Computed values

C₈H₆O₄ in P-1, triclinic by HSE06+D3(BJ) → cell volume per atom 9.6 A^3/atom [experiment: volume = 9.85 Å³/atom (298 K, diffraction)]
Zn₃Al₂S₅Se in R3, rhombohedral by r2SCAN → cell volume per atom 21.2 A^3/atom
Hg₄Sn₄PNAs₆ in P1, triclinic by SevenNet-0+D3(BJ) (machine-learned potential) → cell volume per atom 26.1 A^3/atom
Na₂ZrSeO₆ in R-3, rhombohedral, -1% biaxial strain in the (0001) plane by PET-OMat-S (machine-learned potential) → cell volume per atom 11.3 A^3/atom
Mo₂FeB₂ in P4/mbm, tetragonal, +1.6% biaxial strain in the (110) plane by r2SCAN → cell volume per atom 10.7 A^3/atom [experiment: unstrained Mo2FeB2 (P4/mbm): volume = 10.60 Å³/atom (diffraction)]
ordered Cs₀.₅Rb₀.₅NaCdO₂ in C2, monoclinic, +2.4% biaxial strain in the (001) plane by PET-OMat-S (machine-learned potential) → cell volume per atom 20.0 A^3/atom
C₈H₄Cl₂N₂ in C2/c, monoclinic by PET-MAD-S 1.6+D3(BJ) (machine-learned potential) → cell volume per atom 12.0 A^3/atom [experiment: volume = 12.25 Å³/atom (120 K, diffraction)]
AuZnAs in P-43m, cubic by r2SCAN → cell volume per atom 19.4 A^3/atom
Cu6Sn in R-3m by BEEF-vdW → cell volume per atom 13.9 A^3/atom
ordered Ta₁.₅Nb₀.₅O₅ in P1, triclinic, -1.5% uniaxial strain along [100] by r2SCAN → cell volume per atom 12.0 A^3/atom
Os₂Ir in C2/m, monoclinic by PET-OMat-S (machine-learned potential) → cell volume per atom 14.4 A^3/atom
La₈P₄Se₂S in C2/m, monoclinic by PBEsol → cell volume per atom 28.0 A^3/atom
MgCd₂Zn₃Te₆ in Cm, monoclinic, -0.75% biaxial strain in the (010) plane by r2SCAN → cell volume per atom 31.3 A^3/atom
CrPt₄ in I4/m, tetragonal by MACE-MPA-0 (machine-learned potential) (remark: not the ground state) → cell volume per atom 15.1 A^3/atom
BaAl₂PbO₆ in R-3, rhombohedral by B1WC → cell volume per atom 14.5 A^3/atom
TiMoAuAl₅ in Pmm2, orthorhombic by PBEsol → cell volume per atom 15.3 A^3/atom